Calculated properties

r2SCAN gives double perovskite Sr2AlTaO6 (Fm-3m) a volume of 12 A^3/atom.

LDA predicts that CrCoAs (P4/nmm) has a density of electronic states g(E) within roughly 0.2 eV on either side of the Fermi level of 1.071 states/eV per atom, a spin polarization around the Fermi energy of 53.74 % and a largest on-site spin moment of 1.739 μB.

PET-OMat-S (machine-learned potential) predicts that HgLiTe (Pnma) (remark: without LO-TO splitting) has a highest-frequency Γ mode without LO–TO splitting of 274 1/cm.

r2SCAN predicts that CsCl-type LiAg has a volume of 16 A^3/atom. When it is measured, the volume is 15.90 Å³/atom (diffraction).

PBE+U predicts that LaMn2F8 (I-42m) has a largest on-site spin moment of 4.330 μB.

PBE gives Ta2O5 (Pmmn) (-0.5% isotropic strain within the (001) plane) a strain energy per atom of 1.271 meV per atom and a half-trace of the in-plane stress tensor (compression negative) of -2.457 GPa.

LDA gives PtCo3SnS2 (R-3m) (remark: doubtful) a density of electronic states g(E) within roughly 0.2 eV on either side of the Fermi level of 0.952 states/eV per atom and a spin polarization around the Fermi energy of 3.98 %.

HSEsol gives tausonite (SrTiO3) a computed direct gap Eg,dir of 3.680 eV. In experiments on it, the smallest direct gap is 3.75 eV (cubic perovskite).